First-principles data

SiO2 (space group I41/amd), -1.6% uniaxial strain along [100] by BKS (force field) (remark: without LO-TO splitting) → maximum zone-center phonon frequency (no LO-TO splitting) 1045 cm-1 [measured: unstrained SiO2 (P42/mnm): highest zone-centre phonon 966.2 cm⁻¹ (Raman)]
Mg3Cd2O5 (space group I4/mmm), -1.2% biaxial strain in the (100) plane by DFT (PBE) → average electron effective mass 0.24 mₑ
Ca2ZrPbO6 (space group Fm-3m) by MACE-MPA-0 (machine-learned potential) → heat of formation -2.43 eV atom⁻¹
tantalum pentoxide (space group C2/m), -1% isotropic strain within the (001) plane by SevenNet-l3i5 (machine-learned potential) → strain energy 3.263 meV per atom, average in-plane stress (σ$_{xx}$ + σ$_{yy}$)/2 (tensile > 0) -3.809 GPa
Sn2Ge2SSe3 (space group Pm), +3.6% shear strain between [010] and [001] by GW (G₀W₀@PBE) → calculated lowest direct band-gap energy E$_{dir}$ 1.185 eV
chalcopyrite silver gallium selenide, uniaxial strain ∥ [100]: +1.6% by DFT (PBEsol) → atomic volume 24.5 Å3/atom [measured: unstrained AgGaSe2 (I-42d): volume 24.26 Å³/atom (diffraction)]
YAlO3 (space group Imma), -1% biaxial strain in the (001) plane by MACE-MPA-0 (machine-learned potential) → strain energy 2.306 meV per atom, average in-plane stress (σ$_{xx}$ + σ$_{yy}$)/2 (tensile > 0) -3.604 GPa
RuCo$_{2}$NiSi$_{8}$ (space group R3m), uniaxial strain ∥ [0001]: -3% by MACE-MPA-0 (machine-learned potential) → atomic volume 13.5 Å3/atom
L12 FeNi3 (space group Pm-3m) by r²SCAN+rVV10 → magnetic moment 1.31 μ_B/atom [measured: saturation moment per atom 1.22 μB (single crystal, 300 K, atomically ordered, volume magnetization)]
Si$_{3}$C$_{5}$ (space group P-43m), -2.25% biaxial (001) strain at constant perpendicular cell length by PBE+D3 → wavenumber of the lowest-lying optical phonon at the Brillouin zone centre (negative if imaginary) 388.8 cm-1
K2SrH2Br2 (space group P4/mmm), at 8 GPa by r²SCAN+D3(BJ) → atomic volume 23.5 Å3/atom
Bi$_{2}$SbS$_{3}$ (space group P-3m1) by DFT-LDA → atomic volume 23.0 Å3/atom